r2SCAN gives the (0001) surface of Ca3Mg4Y2 [P-3m1] (10.2 Å film) a work function of 2.62 eV.

HSE06 gives Na₄In₄As₃P [P1] a bulk modulus of 32 GPa.

As measured, YNbO4 (monoclinic fergusonite, C2/c) has a band gap of 4.56 eV (powder, 300 K, diffuse reflectance). DD-RSH-CAM gives tetragonal yttrium niobate [I4₁/a] a calculated widest gap near the Fermi level of 6.761 eV and a calculated gap between filled and empty levels of 6.761 eV.

rev-vdW-DF2 predicts that YTa₃N₆ [P2₁/m] (remark: doubtful: it includes the strain energy of another functional's geometry) has an energy of formation of -1.50 eV per atom.

r2SCAN gives the (112̄0) surface of B8 aluminium phosphide (5.4 Å slab) a density of states within about 0.4 eV of the Fermi level of 0.304 states/eV per atom.

HSE06 predicts that a neutral palladium antisite on the scandium site (PdSc) in ScPdP [Pnma] (24-atom supercell, referenced to the pure elements) (remark: doubtful: it includes the strain energy of another functional's geometry) has a defect formation energy of 3.46 eV.

PET-OMat-S (machine-learned potential) gives the (110) surface of Ta₅Rh₄Pd [P4/mmm] (8.0 Å slab) a surface energy of 2.39 J/m².

r2SCAN+SOC predicts that Bi substituting for Si in Nb3Si2 [P4/mbm] (1 in 12) has a substitution energy of 3.98 eV.